Computed values

In the lab, Sr3Ti2O7 (I4/mmm) shows a = 3.898, c = 20.341 Å (powder, 300 K, X-ray diffraction).
Q: What does r2SCAN0 give for n = 2 Ruddlesden–Popper Sr3Ti2O7?
A: The lattice parameter a is 3.878 angstrom and the cell parameter along the c axis is 20.227 angstrom.

In the lab, TmAu3 (Pmmn) shows a = 5.068, b = 6.03, c = 4.93 Å (diffraction, on the paper's own axes).
Task: estimate the HSE06+D3 result for TmAu3 [Pmmn].
Answer: lattice parameter a 4.882 angstrom, lattice parameter b 5.949 angstrom and cell parameter along the c axis 5.014 angstrom

In experiments on EuPO4 (P21/c), b = 6.864 Å (powder X-ray diffraction, on the paper's own axes).
Q: What does vdW-DF-cx give for monazite EuPO4?
A: The lattice parameter a is 6.369 angstrom, the lattice parameter b is 6.911 angstrom, the cell parameter along the c axis is 8.057 angstrom and the β angle is 126.33 degrees.

Measurements on CaAl2 (Fd-3m) find a = 8.04 Å (C15 (Cu2Mg type), diffraction).
Task: estimate the revTPSS result for C15 CaAl2.
Answer: lattice parameter a 7.955 angstrom

Experimentally, CuSCN (Pbca) has a = 6.662, b = 10.994, c = 7.224 Å (diffraction, on the paper's own axes).
Task: estimate the revTPSS result for α-CuSCN.
Answer: lattice parameter a 6.609 angstrom, lattice parameter b 11.033 angstrom and cell parameter along the c axis 7.180 angstrom

Q: What does vdW-DF3-opt2 give for Pb4(BO3)2(SO4) [P21/c]?
A: The lattice parameter a is 6.927 angstrom, the lattice parameter b is 15.952 angstrom, the cell parameter along the c axis is 9.610 angstrom and the β angle is 110.22 degrees.

When CsYZnSe3 (Cmcm) is measured, a = 4.141, b = 15.815, c = 10.928 Å (153 K, diffraction, on the paper's own axes).
Task: estimate the revPBE result for CsYZnSe3 [Cmcm].
Answer: lattice parameter a 4.232 angstrom, lattice parameter b 16.682 angstrom and cell parameter along the c axis 11.148 angstrom

Measurements on Cs3Bi2I6Cl3 (P-3m1) find a = 8.244, c = 10.034 Å (trigonal layered <111> halide perovskite, 300 K, synchrotron powder XRD refinement).
Q: What does r2SCAN0 give for Cs3Bi2I6Cl3 [P-3m1]?
A: The lattice parameter a is 8.321 angstrom and the cell parameter along the c axis is 10.068 angstrom.

As measured, NbFe2 (P63/mmc) has a = 4.83, c = 7.89 Å (C14).
Q: What does PBE+D3 give for C14 Laves phase NbFe2 [P63/mmc]?
A: The lattice parameter a is 4.721 angstrom and the cell parameter along the c axis is 7.780 angstrom.

When NaNbO3 (Pbcm) is measured, a = 3.915 Å (perovskite, on the paper's own axes).
Task: estimate the r2SCAN+D3 result for P-phase NaNbO3.
Answer: lattice parameter a 5.479 angstrom, lattice parameter b 5.554 angstrom and cell parameter along the c axis 15.395 angstrom

Q: What does vdW-DF2 give for Tl2Hg3Te4 [C2/c]?
A: The lattice parameter a is 13.839 angstrom, the lattice parameter b is 7.693 angstrom, the cell parameter along the c axis is 15.277 angstrom and the β angle is 117.98 degrees.

In experiments on MnCO3 (R-3c), a = 4.768, c = 15.635 Å (calcite type).
Task: estimate the LAK result for rhodochrosite (MnCO3) [R-3c].
Answer: lattice parameter a 4.796 angstrom and cell parameter along the c axis 15.697 angstrom

In experiments on CrF2 (P21/c), a = 3.505 Å (diffraction cell quoted from ICSD 31827, on the paper's own axes).
Task: estimate the HSE06+D3 result for CrF2 [P21/c] (remark: D3 may have made this false).
Answer: lattice parameter a 3.544 angstrom, lattice parameter b 4.666 angstrom, cell parameter along the c axis 5.513 angstrom and β angle 122.21 degrees

Experiment gives NdPt2 (Fd-3m) a = 7.694 Å (C15 Cu2Mg type).
Task: estimate the RPBE result for MgCu2-type NdPt2.
Answer: lattice parameter a 7.861 angstrom

When MnCl2 (R-3m) is measured, a = 3.711, c = 17.59 Å (scacchite, rhombohedral).
Q: What does r2SCAN+rVV10 give for scacchite (MnCl2) [R-3m]?
A: The lattice parameter a is 3.659 angstrom and the cell parameter along the c axis is 17.454 angstrom.

Task: estimate the PBE0 result for ScCu2 [I4/mmm].
Answer: lattice parameter a 3.296 angstrom and cell parameter along the c axis 8.396 angstrom

In the lab, PdS (P42/m) shows a = 6.43, c = 6.63 Å (tetragonal).
Q: What does SCAN give for vysotskite (PdS) [P42/m]?
A: The lattice parameter a is 6.457 angstrom and the cell parameter along the c axis is 6.619 angstrom.

Task: estimate the B3LYP result for Ba8Sn4S15 [Pca21].
Answer: lattice parameter a 29.450 angstrom, lattice parameter b 8.881 angstrom and cell parameter along the c axis 25.909 angstrom

In experiments on GdAl2 (Fd-3m), a = 7.906 Å (Cu2Mg type).
Q: What does r2SCAN+D3 give for GdAl2 [Fd-3m]?
A: The lattice parameter a is 7.840 angstrom.

Experiment gives KYbSiS4 (P21) a = 6.316, b = 6.557, c = 8.571 Å (single crystal, 298 K, single-crystal X-ray diffraction, on the paper's own axes).
Q: What does r2SCAN+D3 give for KYbSiS4 [P21]?
A: The lattice parameter a is 6.347 angstrom, the lattice parameter b is 6.558 angstrom, the cell parameter along the c axis is 8.418 angstrom and the β angle is 107.77 degrees.

In the lab, TiAu (P4/nmm) shows a = 3.33 Å (TiCu type (B11), room-temperature phase).
Task: estimate the PBE0 result for B11 TiAu [P4/nmm].
Answer: lattice parameter a 3.288 angstrom and cell parameter along the c axis 6.176 angstrom

Measurements on BeCl2 (Ibam) find a = 5.285, b = 9.807, c = 5.227 Å (diffraction, on the paper's own axes).
Task: estimate the r2SCAN+D3 result for α-BeCl2.
Answer: lattice parameter a 5.178 angstrom, lattice parameter b 9.737 angstrom and cell parameter along the c axis 5.203 angstrom

In the lab, Mn3Al2Si3O12 (Ia-3d) shows a = 11.621 Å (garnet, 298 K, X-ray diffraction).
Q: What does AM05 give for Mn3Al2Si3O12 [Ia-3d]?
A: The lattice parameter a is 11.627 angstrom.

Experimentally, GdAlO3 (Pnma) has a = 5.29, b = 7.44, c = 5.25 Å (powder XRD, on the paper's own axes).
Q: What does optB88-vdW give for GdAlO3 perovskite?
A: The lattice parameter a is 5.344 angstrom, the lattice parameter b is 7.484 angstrom and the cell parameter along the c axis is 5.272 angstrom.

As measured, Cr5Si3 (I4/mcm) has a = 9.16, c = 4.64 Å (tetragonal).
Q: What does r2SCAN-L give for tetragonal Cr5Si3?
A: The lattice parameter a is 9.074 angstrom and the cell parameter along the c axis is 4.588 angstrom.

Experiment gives Cs2NaFeCl6 (Fm-3m) a = 10.278 Å (30 K, neutron powder diffraction).
Task: estimate the B3LYP result for double perovskite Cs2NaFeCl6.
Answer: lattice parameter a 10.600 angstrom

Measurements on SrBi2O6 (P-31m) find a = 5.541, c = 5.34 Å (diffraction).
Q: What does PBEsol give for SrBi2O6 [P-31m]?
A: The lattice parameter a is 5.576 angstrom and the cell parameter along the c axis is 5.347 angstrom.

In experiments on La4InSbS9 (P41212), a = 10.273, c = 28.312 Å (293 K, diffraction).
Task: estimate the PBE0 result for La4InSbS9 [P41212].
Answer: lattice parameter a 10.350 angstrom and cell parameter along the c axis 28.297 angstrom

Experimentally, CuAs2O4 (P42/mbc) has a = 8.59, c = 5.57 Å (trippkeite, single crystal, X-ray diffraction).
Task: estimate the HSEsol result for trippkeite (CuAs2O4).
Answer: lattice parameter a 8.603 angstrom and cell parameter along the c axis 5.508 angstrom

As measured, RuSb2 (Pnnm) has a = 5.951, b = 6.674, c = 3.179 Å (X-ray diffraction, on the paper's own axes).
Q: What does LDA give for marcasite-type RuSb2 [Pnnm]?
A: The lattice parameter a is 5.916 angstrom, the lattice parameter b is 6.621 angstrom and the cell parameter along the c axis is 3.158 angstrom.

When Hf2Cu (I4/mmm) is measured, a = 3.17, c = 11.133 Å (X-ray powder diffraction).
Task: estimate the r2SCAN+D4 result for MoSi2-type Hf2Cu [I4/mmm].
Answer: lattice parameter a 3.153 angstrom and cell parameter along the c axis 11.123 angstrom

In experiments on ZrCo (Pm-3m), a = 3.197 Å (B2).
Task: estimate the HSEsol result for B2 ZrCo [Pm-3m].
Answer: lattice parameter a 3.206 angstrom